Calculated properties

According to PET-OMAD-S+D3(BJ) (machine-learned potential), In2Ga2SeTe3 (Fmm2) ((001) biaxial strain, ε = -0.75%) has an energy relative to the unstrained cell of 0.817 meV/atom and a mean in-plane stress, positive in tension of -0.677 GPa.
According to DFT-r2SCAN, PtLiSi (F-43m) has a formation energy of -0.59 eV per atom.
At the PET-OMAD-S+D3(BJ) (machine-learned potential) level, Nb3SeI7 (P63mc) (at 2 GPa) shows a volume of 26.5 Å³ per atom.
When BN (hexagonal (layered), P63/mmc) is measured, the smallest direct gap is 6.42 eV (film, 300 K, photocurrent excitation spectroscopy). According to GFN1-xTB (tight binding), BN (F-43m) (+1.5% uniaxial strain along [111]) has a theoretical smallest direct gap of 9.332 eV.
At the MACE-MPA-0 (machine-learned potential) level, SiSn (Pm-3m) shows an energy relative to the C222 structure of 162.4 meV/atom.
At the MACE-MPA-0 (machine-learned potential) level, a sheet of ScSbSe2Te (strained +0.5% along both in-plane axes) shows an energy relative to the unstrained cell of 0.383 meV/atom and a mean in-plane stress, positive in tension of 0.424 N/m.
In experiments on Ga2AlN3 (alloy, P63mc), the band gap is 4.09 eV (film, photoluminescence peak). According to DFT-PBEsol, Ga2AlN3 (P3m1) (17% unlike-species pairs, P3m1 ordering) has a theoretical smallest direct gap of 2.341 eV.
At the DFT-PBE level, SrCdPF (P4/nmm) (cell parameters taken from BaCdPF) shows a lowest optical phonon at the zone centre (negative if imaginary) of 23.27 cm⁻¹.